DFT results

Ga2AlAs3 (gallium aluminum arsenide) (No. 157) was studied in PET-MAD-S 1.6 (machine-learned potential) (remark: without LO-TO splitting), where its highest phonon wavenumber at q = 0 (without LO–TO splitting) equals 355 cm-1.

Within TASK, alpha-CV2 is found to have a calculated energy band gap of 0.00 eV. In experiments on VC0.5 (alloy, orthorhombic, Pbcn), the band gap is 0 eV (a metal, no gap).

A sheet of HfS2 (R-3m) (3 layers) was studied in GW (G₀W₀@HSE06), where its calculated energy band gap equals 2.44 eV. Measurements on HfS2 (P-3m1) find a band gap of 2.06 eV (an indirect gap, at 20 K, by optical transmittance and thermoreflectance, on a single crystal).

MoRuGe4 (molybdenum ruthenium germanide) (No. 11) was studied in r2SCAN, where its density of states within about 0.4 eV of the Fermi energy equals 0.378 states/eV per atom.

Within PBEsol, a neutral Mg vacancy (site 2 of 5) in Mg15Sb (P-6m2) (48-atom cell) is found to have a density of states within about 0.4 eV of the Fermi energy of 0.415 states/eV per atom.

Within HSE06, Ti5Ga2Sn intermetallic (No. 69) is found to have a density of states within about 0.4 eV of the Fermi energy of 0.690 states/eV per atom.

Within r2SCAN, Sc2Zr3TiNb2C8 (No. 12) is found to have a cell volume per atom of 12.0 Å³ per atom.

Within N12, a neutral Sr vacancy in Sr2Cu4GeAs3 (P-4m2) (30-atom cell) is found to have a density of states within about 0.4 eV of the Fermi energy of 0.365 states/eV per atom.

A (001) film of CoNi (about 8 Å thick ({10-11} on the underlying hexagonal axes)) was studied in vdW-DF, where its work function φ equals 4.72 eV.

antifluorite Be2C was studied in AFQMC, where its cell volume per atom equals 6.8 Å³ per atom. Measurements on it find a volume of 6.77 Å³/atom (diffraction).

A Sn dopant on a Sb site (SnSb) in Sr2ZnSb2 (strontium zinc antimonide) (No. 72) (sublattice concentration 1/12) was studied in MACE-MPA-0 (machine-learned potential), where its substitution energy E_sub equals 1.01 eV.

Within r2SCAN, a Mo dopant on a vanadium site (Mo_V) in MgVO3 (magnesium vanadium oxide) (No. 63) (sublattice concentration 1/6) is found to have a substitution energy E_sub of 3.05 eV.

Within PBEsol, a neutral Te monovacancy (VTe) (site 2 of 2) in Ge6S3SeTe2 (No. 6) (24-atom host supercell) is found to have an average nearest-neighbor outward relaxation at the defect site of -0.271 Å and a largest displacement magnitude among host-lattice atoms of 1.480 Å.

Sr3RhN3 (P63/m) was studied in vdW-DF-cx, where its density of states within about 0.4 eV of the Fermi energy equals 0.625 states/eV per atom.

A (001) slab of Ti2VSi6 (titanium vanadium silicide) (No. 21) (t_film = 6.5 Å) was studied in r2SCAN, where its density of states within about 0.2 eV of the Fermi energy equals 0.850 states/eV per atom.

Within HSE06, the (001) surface of CoTeO3 (Pnma) (5.3 Å film) (remark: not the ground state) is found to have a magnetic moment of 0.60 μB per atom.

Within HSEsol, Cd4HgSe2Te3 (No. 160) is found to have a calculated direct gap Eg,dir of 0.595 eV and a hole eff. mass (directional harmonic avg.) of 0.177 m₀.

A S dopant on an As site (SAs) (site 3 of 3) in In8P4As3Sb (No. 156) (sublattice concentration 1/9) was studied in LDA, where its calculated HOMO-LUMO energy gap ΔEHL equals 0.000 eV.

Within r2SCAN, Ba2Ag2SeTeF2 (P4mm) is found to have a cell volume per atom of 23.7 Å³ per atom.

Within LDA, SnPtS4 (tin platinum sulfide) (No. 156) is found to have a calculated widest band gap in the vicinity of the Fermi level of 0.588 eV and a calculated HOMO-LUMO energy gap ΔEHL of 0.588 eV.

Within HSE06, a P dopant on an O site (PO) (site 2 of 3) in LaBiAl2O6 (lanthanum bismuth aluminum oxide) (No. 44) (dopant: P, 16.7%) (remark: doubtful) is found to have a total spin magnetic moment of the cell of 0.250 μB and a maximum local spin moment of 0.073 μB.

A (100) slab of Hg3Zn2Te5 (mercury zinc telluride) (No. 44) (t_film = 6.7 Å) was studied in r2SCAN+D4, where its CBM depth below vacuum equals 3.86 eV.

A neutral Al monovacancy (VAl) in Cu2GaAlTe4 (copper gallium aluminum telluride) (No. 121) (32-atom cell, chemical potentials of the pure elements) was studied in PBEsol (remark: doubtful), where its formation enthalpy equals 1.74 eV.

Within PBEsol, a (311) slab of Ni3In intermetallic (No. 221) (t_film = 4.4 Å) is found to have a mean nearest-neighbour distance of 2.403 Å, a slab thickness between the outermost nuclei of 3.792 Å and a shortest nearest-neighbor distance of 2.305 Å.